Computed values

alpha-Ga2O3 (R-3c) by DFT-PBEsol -> onset of the high-absorption region (α ≥ 10/μm) 4.168 eV, reflectance (589 nm) 13.49 %, optical constant n at 589 nm 2.161, k at 589 nm 0.000, optical constant n at 193 nm 2.648, k at 193 nm 0.473; vs expt.: Ga2O3 (R-3c): refractive index = 2.01 (film, 269 nm, at 633 nm, spectroscopic ellipsometry)
ordered Mg0.5Cd0.5SnO2 (Pmm2) by sX-LDA -> onset of the high-absorption region (α ≥ 10/μm) 1.564 eV, reflectance (589 nm) 25.60 %, optical constant n at 589 nm 2.580, k at 589 nm 1.026, optical constant n at 193 nm 1.646, k at 193 nm 1.207
NaBrF2 (R-3m), -3.6% biaxial strain in the (0001) plane, other dimensions held by DFT-PBEsol -> onset of the high-absorption region (α ≥ 10/μm) 5.014 eV, reflectance (589 nm) 7.787 %, optical constant n at 589 nm 1.774, k at 589 nm 0.002, optical constant n at 193 nm 1.722, k at 193 nm 2.379
Li4CdN2 (C2/m), -1.2% biaxial strain in the (0001) plane by DFT (r2SCAN) -> onset of the high-absorption region (α ≥ 10/μm) 2.218 eV, reflectance (589 nm) 28.85 %, optical constant n at 589 nm 3.294, optical constant n at 193 nm 1.374, k at 193 nm 1.146
CuNbO3 (P21/c), +2% biaxial strain in the (001) plane, other dimensions held by hybrid DFT (HSE06) -> onset of the high-absorption region (α ≥ 10/μm) 2.325 eV, reflectance (589 nm) 28.25 %, optical constant n at 589 nm 3.268, k at 589 nm 0.058, optical constant n at 193 nm 2.521, k at 193 nm 1.279
Mg4ZnHgAs4 (P3m1) by TPSS -> onset of the high-absorption region (α ≥ 10/μm) 1.426 eV, reflectance (589 nm) 44.41 %, optical constant n at 589 nm 4.427, k at 589 nm 1.550, optical constant n at 193 nm 0.909, k at 193 nm 2.360
CaBi2ZrO6 (R3), at 8 GPa by RS-DDH -> onset of the high-absorption region (α ≥ 10/μm) 4.587 eV, reflectance (589 nm) 15.58 %, optical constant n at 589 nm 2.304, k at 589 nm 0.000, optical constant n at 193 nm 3.066, k at 193 nm 1.258
2H-WTe2 (P63/mmc) by hybrid DFT (HSE06) -> onset of the high-absorption region (α ≥ 10/μm) 1.723 eV, reflectance (589 nm) 40.81 %, optical constant n at 589 nm 4.349, k at 589 nm 0.883, optical constant n at 193 nm 1.609, k at 193 nm 2.523
CaReF6 (R-3), -2.4% uniaxial strain along [0001], other dimensions held by DFT-PBEsol -> onset of the high-absorption region (α ≥ 10/μm) 5.724 eV, reflectance (589 nm) 4.328 %, optical constant n at 589 nm 1.525, k at 589 nm 0.000, optical constant n at 193 nm 1.642, k at 193 nm 0.915
Au2CdSiS3Se (Cm) by MVS -> onset of the high-absorption region (α ≥ 10/μm) 3.060 eV, reflectance (589 nm) 22.48 %, optical constant n at 589 nm 2.803, k at 589 nm 0.023, optical constant n at 193 nm 2.177, k at 193 nm 1.555
SrO (P63/mmc), +1% biaxial strain in the (11-20) plane by hybrid DFT (HSE06) -> onset of the high-absorption region (α ≥ 10/μm) 5.214 eV, reflectance (589 nm) 8.964 %, optical constant n at 589 nm 1.855, k at 589 nm 0.000, optical constant n at 193 nm 2.242, k at 193 nm 0.383; vs expt.: unstrained SrO (rock-salt, Fm-3m): refractive index = 1.87 (at 589 nm)
Li9NS3 (Pm-3m) by DFT (r2SCAN) -> onset of the high-absorption region (α ≥ 10/μm) 4.589 eV, reflectance (589 nm) 13.40 %, optical constant n at 589 nm 2.155, k at 589 nm 0.000, optical constant n at 193 nm 2.877, k at 193 nm 1.595
2H-WSe2 (P63/mmc), +1.12% shear strain between [1-100] and [11-20] by rev-vdW-DF2 -> onset of the high-absorption region (α ≥ 10/μm) 1.812 eV, reflectance (589 nm) 44.19 %, optical constant n at 589 nm 4.774, k at 589 nm 0.936, optical constant n at 193 nm 1.649, k at 193 nm 2.378; vs expt.: unstrained WSe2 (P63/mmc): refractive index = 4.5
MgSnSSe (P63mc) by r2SCAN+rVV10 -> onset of the high-absorption region (α ≥ 10/μm) 2.462 eV, reflectance (589 nm) 28.65 %, optical constant n at 589 nm 3.296, k at 589 nm 0.152, optical constant n at 193 nm 1.883, k at 193 nm 1.664
ZnGa2S2TeSe (P1), +0.8% uniaxial strain along [001] by hybrid DFT (HSE06) -> onset of the high-absorption region (α ≥ 10/μm) 3.338 eV, reflectance (589 nm) 20.51 %, optical constant n at 589 nm 2.656, k at 589 nm 0.000, optical constant n at 193 nm 2.595, k at 193 nm 1.909
HfV2WO10 (P4) by DFT-PBEsol -> onset of the high-absorption region (α ≥ 10/μm) 3.077 eV, optical constant n at 589 nm 2.613, k at 589 nm 0.161, optical constant n at 193 nm 1.619
SiAsS3 (C2/m) by GW (G₀W₀@PBE) -> onset of the high-absorption region (α ≥ 10/μm) 2.907 eV, reflectance (589 nm) 27.33 %, optical constant n at 589 nm 3.191, k at 589 nm 0.000, optical constant n at 193 nm 1.586, k at 193 nm 1.382
Cs2AuRhF6 (Fm-3m), on the lattice of Cs2AgRhF6 by DFT (r2SCAN) -> onset of the high-absorption region (α ≥ 10/μm) 1.943 eV, reflectance (589 nm) 25.71 %, optical constant n at 589 nm 2.664, k at 589 nm 0.958, optical constant n at 193 nm 1.861, k at 193 nm 0.585
Ag2AsOF5 (Imm2), +2% biaxial strain in the (001) plane by DFT-PBEsol -> onset of the high-absorption region (α ≥ 10/μm) 4.956 eV, reflectance (589 nm) 6.803 %, optical constant n at 589 nm 1.702, k at 589 nm 0.065, optical constant n at 193 nm 1.776, k at 193 nm 0.472
ordered CuIn0.5Al0.5Se2 (Fmm2) by hybrid DFT (HSE06) -> onset of the high-absorption region (α ≥ 10/μm) 2.410 eV, reflectance (589 nm) 24.14 %, optical constant n at 589 nm 2.907, k at 589 nm 0.255, optical constant n at 193 nm 2.296, k at 193 nm 1.475
Li3TaO4 (I-43m) by DFT-PBEsol -> onset of the high-absorption region (α ≥ 10/μm) 5.111 eV, reflectance (589 nm) 13.14 %, optical constant n at 589 nm 2.138, k at 589 nm 0.000, optical constant n at 193 nm 1.991, k at 193 nm 1.293
As4SnS8 (F-43m), at 4.5 GPa by DD-r2SCANH -> onset of the high-absorption region (α ≥ 10/μm) 2.171 eV, reflectance (589 nm) 38.86 %, optical constant n at 589 nm 4.286, k at 589 nm 0.309, optical constant n at 193 nm 1.511, k at 193 nm 2.255
GaSe (Pnnm) by evGW@r2SCAN -> onset of the high-absorption region (α ≥ 10/μm) 2.689 eV, reflectance (589 nm) 32.99 %, optical constant n at 589 nm 3.699, k at 589 nm 0.000, optical constant n at 193 nm 1.763, k at 193 nm 2.667; vs expt.: GaSe (phase not stated): refractive index = 3 (at 514 nm)
calcite-type AlBO3 (R-3c) by DFT-PBEsol -> onset of the high-absorption region (α ≥ 10/μm) 7.088 eV, reflectance (589 nm) 8.597 %, optical constant n at 589 nm 1.830, k at 589 nm 0.000
Ag2InGaO4 (P312) by DFT (r2SCAN) -> onset of the high-absorption region (α ≥ 10/μm) 3.388 eV, reflectance (589 nm) 17.70 %, optical constant n at 589 nm 2.453, k at 589 nm 0.007, optical constant n at 193 nm 1.272, k at 193 nm 0.837
WTeO6 (P3) by DFT-PBEsol -> onset of the high-absorption region (α ≥ 10/μm) 2.656 eV, reflectance (589 nm) 25.21 %, optical constant n at 589 nm 3.017, k at 589 nm 0.008, optical constant n at 193 nm 1.299, k at 193 nm 0.809
ZrSeTe (I212121), +1% uniaxial strain along [010], other dimensions held by GW (G₀W₀@HSE06) -> onset of the high-absorption region (α ≥ 10/μm) 2.799 eV, reflectance (589 nm) 21.77 %, optical constant n at 589 nm 2.749, k at 589 nm 0.000, optical constant n at 193 nm 1.468, k at 193 nm 1.494
chalcopyrite CuBSe2 by TASK -> onset of the high-absorption region (α ≥ 10/μm) 3.084 eV, reflectance (589 nm) 25.27 %, optical constant n at 589 nm 3.022, k at 589 nm 0.000, optical constant n at 193 nm 2.648, k at 193 nm 1.405
ordered MgSn0.5Si0.5As2 (I-4), -2% biaxial strain in the (100) plane by DFT-PBEsol -> onset of the high-absorption region (α ≥ 10/μm) 1.822 eV, reflectance (589 nm) 41.56 %, optical constant n at 589 nm 4.312, k at 589 nm 1.139, optical constant n at 193 nm 1.248, k at 193 nm 2.429
CsRbSn2O3 (R-3m) by DD-PBE0 -> onset of the high-absorption region (α ≥ 10/μm) 3.385 eV, reflectance (589 nm) 14.28 %, optical constant n at 589 nm 2.215, k at 589 nm 0.021, optical constant n at 193 nm 1.498, k at 193 nm 0.796
Sr2Ca2Bi2Se (I4/mmm), at 1 GPa by OFR2 -> onset of the high-absorption region (α ≥ 10/μm) 1.496 eV, reflectance (589 nm) 39.50 %, optical constant n at 589 nm 3.920, k at 589 nm 1.308, optical constant n at 193 nm 0.907, k at 193 nm 1.365
PtZr2S3Se3 (R3) by DFT (LDA) -> onset of the high-absorption region (α ≥ 10/μm) 1.075 eV, reflectance (589 nm) 41.90 %, optical constant n at 589 nm 3.427, k at 589 nm 1.999, optical constant n at 193 nm 1.833, k at 193 nm 1.735